Computed values

When Li5AlO4 (Pmmn) is measured, the volume is 9.36 Å³/atom (diffraction). With DFT-HSE06, we obtain for β-pentalithium aluminate a volume per atom of 9 Å^3/atom.
With DFT-r2SCAN, we obtain for AlB(0001) surface (R-3m) a γ_surf of 1.1 J/m².
Calculations on Pr2Co2GaC (Immm) with DFT-r2SCAN yield a ρ of 7.19 g/cm^3, an energy relative to competing phases of 0 meV per atom and a Fermi-level density of states of 0.55 per eV per atom.
In the lab, V2O5 (layered V2O5 (PDF 41-1426), Pmmn) shows a highest zone-centre phonon of 996 cm⁻¹ (powder, operando Raman spectroscopy). Calculations on vanadium(V) oxide (P4/n) with r2SCAN+rVV10, harmonic yield a min. optical phonon freq. at Γ (DFT-r2SCAN, neg. if imag.) of 105 cm-1, a highest Γ-point phonon frequency without LO-TO splitting (r2SCAN) of 1019 cm-1, a lowest cell-doubling phonon frequency (r2SCAN, negative if imaginary) of 70 cm-1, a r²SCAN minimum phonon frequency (negative if imaginary, otherwise set to 0) of 0 cm-1, a maximum phonon frequency (r2SCAN) of 1071 cm-1 and an average phonon frequency ⟨ω⟩ calculated with r2SCAN of 413 cm-1.
With DFT-r2SCAN, we obtain for Hf15SiO32 (P1) a volume per atom of 11 Å^3/atom.
With DFT-r2SCAN, we obtain for YPo (Fm-3m) a ρ of 7.78 g/cm^3, an energy relative to competing phases of 79 meV per atom, a crystal binding energy relative to isolated atoms of 4.27 eV atom⁻¹ and a Fermi-level density of states of 0.69 per eV per atom.
Calculations on LaHCl2 (P63/mmc) with DD-r2SCANH with spin-orbit coupling yield an Eg^dir − Eg (DD-r2SCANH) of 0.00 eV.
With DFT-r2SCAN, we obtain for La2IrO6 (P212121) a magnetic moment per atom of 0.0 μ_B/atom.